DFT results

strontium thioindate (Fddd, no. 70) / r²SCANh / enthalpy of formation: -1.32 eV atom⁻¹
RhPSe (P213) / r²SCAN+rVV10 / enthalpy of formation: -0.75 eV atom⁻¹
In4Ba5Sb6 (Pmmn, no. 59) / r²SCAN+rVV10 / enthalpy of formation: -0.95 eV atom⁻¹
NpCd3O6 (R-3, no. 148) / DFT (r2SCAN) / enthalpy of formation: -1.99 eV atom⁻¹
LaNi2Si (Cmcm) / DFT (r2SCAN) / enthalpy of formation: -0.62 eV atom⁻¹
SnBi2Te4 (R-3m, no. 166) / vdW-DF-cx / enthalpy of formation: -0.24 eV atom⁻¹; vs observed: formation enthalpy -170.5 kJ/mol, or -0.2524 eV/atom (298 K, EMF)
SnAgLa3S7 (P6_3, no. 173) / r²SCAN+rVV10 / enthalpy of formation: -1.78 eV atom⁻¹
Mo3Te3Se (R-3, no. 148) / r²SCAN+rVV10 / enthalpy of formation: -0.36 eV atom⁻¹
Ga5CoNd (P4/mmm, no. 123) / DFT (r2SCAN) / enthalpy of formation: -0.43 eV atom⁻¹
In3BiS6 (P2_1/m, no. 11) / r²SCAN+rVV10 / enthalpy of formation: -0.67 eV atom⁻¹
Zr3O (R32) / DFT (r2SCAN) / enthalpy of formation: -1.52 eV atom⁻¹
PbCs6F8 (R-3, no. 148) / PBE0 / enthalpy of formation: -2.63 eV atom⁻¹
Ti4NbC4 (C2/m) / DFT (r2SCAN) / enthalpy of formation: -0.92 eV atom⁻¹
SnMg3Cs2P4 (Cm, no. 8) / r²SCAN+rVV10 / enthalpy of formation: -0.67 eV atom⁻¹
Bi2GeTe4 (R-3m, no. 166) / optB86b-vdW / enthalpy of formation: -0.18 eV atom⁻¹; vs observed: formation enthalpy -149.8 kJ/mol (powder, 298 K, EMF of concentration cells)
NaSb3O4Br2 (Amm2, no. 38) / r²SCAN+rVV10 / enthalpy of formation: -1.43 eV atom⁻¹
magnesium tellurite (R-3, no. 148) / DFT (r2SCAN) / enthalpy of formation: -1.86 eV atom⁻¹
La3Sc2Ga3O12 (Ia-3d) / hybrid DFT (HSE06) / enthalpy of formation: -3.09 eV atom⁻¹
ZnPt2Ba6 (P-31m, no. 162) / DFT (r2SCAN) / enthalpy of formation: -0.51 eV atom⁻¹
platinous sulfide (R-3m, no. 166) / optB86b-vdW / enthalpy of formation: -0.28 eV atom⁻¹; vs observed: PtS (cooperite, P42/mmc): formation enthalpy -81.6 kJ/mol
α-aluminum orthoarsenate / r²SCAN+rVV10 / enthalpy of formation: -2.21 eV atom⁻¹; vs observed: formation enthalpy -1431.1 kJ/mol (298.15 K)
Ru2VSi (Fm-3m) / DFT (r2SCAN) / enthalpy of formation: -0.64 eV atom⁻¹
garnet-type Ga3Na3Te2O12 / r²SCANh / enthalpy of formation: -1.76 eV atom⁻¹
Sc3CoC4 (Immm) / DFT (r2SCAN) / enthalpy of formation: -0.54 eV atom⁻¹